| compound | symmetry | case | functional | remark | result | experimental value |
|---|---|---|---|---|---|---|
| Na2LiSb | P63mc | - | PBEsol | doubtful | mean electronic dielectric constant ε∞ 9.452; long-wavelength refractive index n∞ averaged over polarisation directions 3.074 | - |
| AlB2-type HfB2 | P6/mmm | - | PBEsol | - | mean density of states in a window of roughly ±0.2 eV centred on EF 0.101 states/eV per atom; modulus of rigidity (Hill average) 254.7 GPa; Young's modulus (Voigt–Reuss–Hill average) 578.3 GPa; elastic stiffness c11 621.3 GPa; elastic stiffness c12 70.42 GPa; elastic stiffness c13 131.5 GPa | shear modulus = 236 GPa (hexagonal, average shear modulus), Young's modulus = 500 GPa (298 K) |
| LaTe | P63/mmc | - | rSCAN | - | Fermi-surface average of vF 3.898 10⁵ m/s | - |
| Cs2AgBiBr6 | Fm-3m | at 3 GPa | PET-OMAD-S (machine-learned potential) | - | V/N 32.0 Å³/atom | - |
| rock-salt KBr | - | - | PBEsol | - | compression modulus 16 GPa | bulk modulus = 15.4 GPa (298 K, compressibility) |
| Na2Te | Fm-3m | -1% uniaxial strain along [001] | PBEsol | - | compression modulus 21 GPa | - |
| Hf2CO | R3m | - | SevenNet-0 (machine-learned potential) | doubtful: it relaxed to a cell whose proportions differ from the given one's by over 8% | modulus of rigidity (Hill average) 31.40 GPa; Young's modulus (Voigt–Reuss–Hill average) 88.82 GPa; elastic stiffness c11 237.1 GPa; elastic stiffness c12 191.3 GPa; elastic stiffness c13 127.5 GPa; elastic stiffness c33 212.2 GPa | - |
| α-PbO2-type TiO2 | - | - | HSE06 | - | computed electronic band gap 4.06 eV | TiO2 (Pbcn): optical gap = 3.18 eV (nanostructure, roughly, taken as an indirect gap, at an unstated temperature, by EELS and diffuse reflectance, on a nanocrystalline powder) |
| wurtzite Si0.5Ge0.5 | P63mc | +1.2% biaxial strain in the (0001) plane | LDA | - | computed lowest direct bandgap 0.371 eV | - |
| Ta2VTiC2 | P3m1 | - | revPBE | - | computed electronic band gap 0.00 eV | - |
| NiAs-type SnCu | - | +2.4% biaxial strain in the (0001) plane, other dimensions held | PBE+D3(BJ)+SOC | - | mean density of states in a window of roughly ±0.2 eV centred on EF 0.328 states/eV per atom; Fermi-surface average of vF 11.01 10⁵ m/s; E_strain 13.40 meV/atom; mean in-plane stress σ∥ (positive = tensile) 4.616 GPa | - |
| ζ′-Au5Sn | - | - | r2SCAN | - | mean density of states in a window of roughly ±0.2 eV centred on EF 0.256 states/eV per atom; directionally averaged bare plasma frequency 6.676 eV; basal-plane Drude plasma energy ħω_p 6.926 eV; Drude plasma frequency for light polarized along c 6.144 eV; ρ0λ averaged over transport directions 12.05 10⁻¹⁶ Ω m²; ρλ figure of merit for basal-plane transport 11.01 10⁻¹⁶ Ω m² | - |